First-principles data

N₄Si₃ [R3c] | DFT-r2SCAN | modulus of elasticity in shear 146 GPa | Young's modulus 365 GPa; vs expt.: N4Si3 (P63/m): Young's modulus 314 GPa (ceramic, hot-pressed, 97% N4Si3 with additives); N4Si3 (phase not stated): shear modulus 123 GPa (ceramic, hot-pressed)
La3Ge6N11 [P4bm] | DFT-r2SCAN | modulus of elasticity in shear 74 GPa | Young's modulus 181 GPa
Zn3CoTe4 [P-43m] | r²SCAN+rVV10 | modulus of elasticity in shear 24 GPa | Young's modulus 62 GPa
BeSe₄Zn₃ [P4̄3m] | r²SCAN+rVV10 | modulus of elasticity in shear 35 GPa | Young's modulus 89 GPa
Cu₂FeInSe₄ [P4̄m2] | DFT-r2SCAN | modulus of elasticity in shear 22 GPa | Young's modulus 60 GPa
AlB2-type TiB2 [P6/mmm] | DFT-r2SCAN | modulus of elasticity in shear 268 GPa | Young's modulus 599 GPa; vs expt.: shear modulus 264.3 GPa, Young's modulus 560 GPa (ceramic, >95% dense)
AcAlS₃ [Pnma] | DFT-r2SCAN | modulus of elasticity in shear 44 GPa | Young's modulus 111 GPa
K₈Pr₆S₁₂Se₃ [P2] | r²SCAN+rVV10 | modulus of elasticity in shear 24 GPa | Young's modulus 60 GPa